Calculated properties

According to PET-MAD-S 1.6 (machine-learned potential), NbMoWAl (space group P4/mmm) (1 + 1 superlattice) has a second-order elastic constant C44 of 117.0 GPa, a ν_VRH of 0.323, a longitudinal acoustic velocity (polycrystalline average) of 5.364 km/s, a transverse wave speed cT in a polycrystalline solid of 2.742 km/s and a Debye temperature from elastic constants of 363.9 K. At the r2SCAN level, wurtzite indium phosphide shows a second-order elastic constant C44 of 28.51 GPa, a ν_VRH of 0.284, an empirical-model Hv of 5.171 GPa, a longitudinal acoustic velocity (polycrystalline average) of 4.910 km/s, a transverse wave speed cT in a polycrystalline solid of 2.699 km/s and a Debye temperature from elastic constants of 303.3 K. Experiment gives InP (F-43m) a Poisson's ratio of 0.292 (isotropic average of measured elastic constants), a Vickers hardness of 4.2 GPa and a longitudinal speed of sound of 5.13 km/s. Experiment gives InP (sphalerite, F-43m) a Debye temperature of 412 K (140 K, calorimetric, from heat capacity at the stated temperature). Experiment gives InP (zincblende, F-43m) a transverse speed of sound of 3.1 km/s (300 K). According to PET-MAD-S 1.6 (machine-learned potential), tetragonal NbPt₃ (space group I4/mmm, no. 139) has a second-order elastic constant C44 of 124.4 GPa, a maximum zone-centre vibrational frequency of the computational cell of 168.1 cm^-1, a ν_VRH of 0.279, a longitudinal acoustic velocity (polycrystalline average) of 4.440 km/s, a transverse wave speed cT in a polycrystalline solid of 2.458 km/s and a Debye temperature from elastic constants of 325.9 K. According to SevenNet-l3i5 (machine-learned potential), tetragonal CuAgAlFeS₄ (space group I4̄, no. 82) (1/1 superlattice) (remark: not the ground state) has a second-order elastic constant C44 of 23.19 GPa, a maximum zone-centre vibrational frequency of the computational cell of 379.0 cm^-1, a ν_VRH of 0.368, a longitudinal acoustic velocity (polycrystalline average) of 4.747 km/s, a transverse wave speed cT in a polycrystalline solid of 2.166 km/s and a Debye temperature from elastic constants of 267.2 K.